DFT results

crystal; space group; system; functional; remark; result; observed
(100)-oriented tetragonal hafnia surface; -; 9.0 Å thick layer; vdW-DF-cx; doubtful: it includes the strain energy of another functional's geometry; surface formation energy 1.91 J/m2; -
trigonal GaAlSb2; P3m1; -; DFT-PBEsol; -; "length of lattice vector a 4.330 Å; c lattice constant 7.129 Å; mass density 4.881 g/cm3; mean nearest-neighbour (NN) spacing 2.655 Å; minimum interatomic distance 2.654 Å"; -
CaHfTe3; Pnma; -; DFT-PBEsol; -; computed band gap E_g 0.26 eV; -
Cd2SeTe; P-4m2; neutral Se vacancy, 32-atom cell; DFT-PBE; -; "avg. 1NN radial relaxation around the defect (+ outward, − inward) 0.027 Å; largest host-atom relaxation distance 0.770 Å"; -
chalcopyrite magnesium silicon nitride; -; aluminum on the silicon site, with 25% aluminum; DFT-PBEsol; -; "computed widest DOS gap near the Fermi level E_F 3.277 eV; computed gap between the highest occupied and lowest unoccupied levels 0.000 eV"; undoped MgSiN2 (wurtzite-type superstructure, orthorhombic, Pna21): band gap 5.6 eV (powder, X-ray absorption and emission spectroscopy)
Ga2AlPAs2; Imm2; (010) surface, 6.0 Å film; DFT-PBE; -; conduction band minimum below the vacuum level 4.85 eV; -
mercuric selenide; -; (110) surface slab, ca. 9 Å thick; LDA+SOC; -; conduction band minimum below the vacuum level 4.98 eV; -
Ba2Pd4BiAs3; I4mm; Cu substituting for Pd, 12.5% Cu; DFT (r2SCAN); -; near-Fermi-level density of states (DOS, window half-width ≈ 0.4 eV) 0.341 states/eV per atom; -
tetragonal ZrSnTe; P4/nmm; neutral missing tin atom, supercell size: 24 atoms; DFT-PBE; -; near-Fermi-level density of states (DOS, window half-width ≈ 0.4 eV) 0.389 states/eV per atom; -
β-bismuth monoiodide; C2/m; -; r2SCAN+D3(BJ); -; average distance d_avg from I to the 2 nearest atoms 3.117 Å; -
monoclinic SnSiS2Se2; C2; gallium on the silicon site, biaxial ε_∥ = +3% on (001) ≡ {110}_tet, doping level 1/5; DFT-PBEsol; doubtful: the moment doesn't fit the electron count, so bands are partly filled on this k-mesh; "net μ_spin per cell 0.722 μ_B; maximum local spin moment 0.102 μ_B"; -
monoclinic HfZrSe4; C2/m; ultrathin sheet, number of layers: 2; r2SCAN+rVV10; -; computed band gap E_g 0.62 eV; -
Fe3Ag; Pm-3m; -; DFT-PBEsol; -; length of lattice vector a 3.694 Å; -
(010)-oriented double perovskite MgLa2TiO6 surface; -; 5.6 Å thick layer; DFT-PBEsol; -; VBM depth below vacuum 5.28 eV; -
monoclinic MoSeTe; Pm; ultrathin sheet, number of layers: 2; hybrid DFT (HSE06); -; computed E_g (direct) 1.647 eV; -
Cs2LiLuCl6; Fm-3m; Bi substituting for Lu, 1 in 4; HSE06@PBE; -; "computed widest DOS gap near the Fermi level E_F 5.299 eV; computed gap between the highest occupied and lowest unoccupied levels 5.299 eV"; -
Ga3AlAs4; P3m1; (11-20) surface, 6.1 Å film; PBE0@PBE; -; computed E_g (direct) 2.190 eV; Ga0.75Al0.25As (alloy, F-43m): band gap 1.81 eV (film, 300 K, direct, reflectivity)
PtPdGeSi; Pmc21; (010) surface, 6.1 Å film; PW91; -; near-Fermi-level density of states (DOS, window half-width ≈ 0.2 eV) 0.417 states/eV per atom; -
(11-20)-oriented rhombohedral SnGeSeTe surface; R3m; 10.6 Å thick layer; DFT-PBE; -; "mean nearest-neighbour (NN) spacing 2.703 Å; vertical distance between the film's topmost and bottommost nuclei 8.561 Å; minimum interatomic distance 2.635 Å"; -
CsLaS2; R-3m; neutral Cs vacancy, under +2% of biaxial strain in the (0001) plane (on the ordered crystal's own axes), 28-atom cell; PBE+D3(BJ); -; "net μ_spin per cell 0.921 μ_B; maximum local spin moment 0.094 μ_B"; -
alpha′-Ag3In; -; lead on the silver site, sublattice concentration 1/24; DFT (r2SCAN); -; "average nearest-neighbor distance at the 12-coordinate dopant site 3.079 Å; atomic volume change ΔΩ/Ω_0 2.599 %"; -
silver subfluoride (Ag2F); P-3m1; Na substituting for Ag, 25% Na; DFT (LDA); -; near-Fermi-level density of states (DOS, window half-width ≈ 0.4 eV) 0.113 states/eV per atom; -
rhombohedral Bi; R-3m; (0001) surface, 3.9 Å film; PBEsol+SOC; -; conduction band minimum below the vacuum level 3.98 eV; -
BaBrI; -; sheet; PBE+D3(BJ); doubtful; VBM depth below vacuum 7.05 eV; -